DFT results

monoclinic Sc2InGaS6 (space group Cm) by PBEsol (remark: without LO-TO splitting) => highest phonon wavenumber at q = 0 (without LO–TO splitting) 404 cm⁻¹
monoclinic ZrTi2N3 (space group C2/c) by LDA => calculated energy band gap 0.00 eV
alpha-cesium chloride (space group Pm-3m), (111) in-plane biaxial strain of -1.5% by PET-MAD-S 1.6 (machine-learned potential) => volume 34.7 Å^3/atom; vs measured: unstrained CsCl (Pm-3m): volume = 34.84 Å³/atom (diffraction)
monoclinic In2GaAlO6 (space group Cm), (100) in-plane biaxial strain of -3.6% by HSE06@PBE => calculated energy band gap 3.40 eV
monoclinic CuPt2FeO4 (space group C2/m), (010) in-plane biaxial strain of +1.5% by PBE => longest Fe bond length in the first coordination shell 1.967 angstrom, out-of-plane strain ε_⊥ for the (010) orientation -1.107 %
monoclinic TiSn2SiO8 (space group C2/m) by MACE-MPA-0 (machine-learned potential) => wavenumber of the lowest-lying optical phonon at the Brillouin zone centre (negative if imaginary) 82.93 cm⁻¹
trigonal W3MoFe8 (space group P3m1), (10-10) in-plane biaxial strain of -2% by PBE (remark: doubtful) => density of electronic states g(E) within roughly 0.4 eV on either side of the Fermi level 1.205 states/eV per atom, spin polarization near the Fermi level 4.77 %, largest local magnetic moment (spin contribution) 1.110 μB, energy relative to the unstrained structure 15.38 meV/atom, mean biaxial stress (tension positive) -10.07 GPa
tetragonal strontium zirconate (space group I4/mcm) by MACE-MPA-0 (machine-learned potential) (remark: without LO-TO splitting) => highest phonon wavenumber at q = 0 (without LO–TO splitting) 763 cm⁻¹
tetragonal zirconium dihydride by PBE => density of electronic states g(E) within roughly 0.2 eV on either side of the Fermi level 0.204 states/eV per atom, average Fermi velocity 4.410 10⁵ m/s
orthorhombic Ge3Si7 (space group Imm2), 2 GPa by GFN1-xTB (tight binding) => volume 22.1 Å^3/atom
monoclinic La2YLuO6 (space group Pm) by PBE (remark: doubtful) => directionally averaged hole effective mass (harmonic mean) 2.411 mₑ
hexagonal scandium monotelluride (space group P6_3/mmc) by PET-OMat-S (machine-learned potential) => ΔE_f -1.15 eV atom⁻¹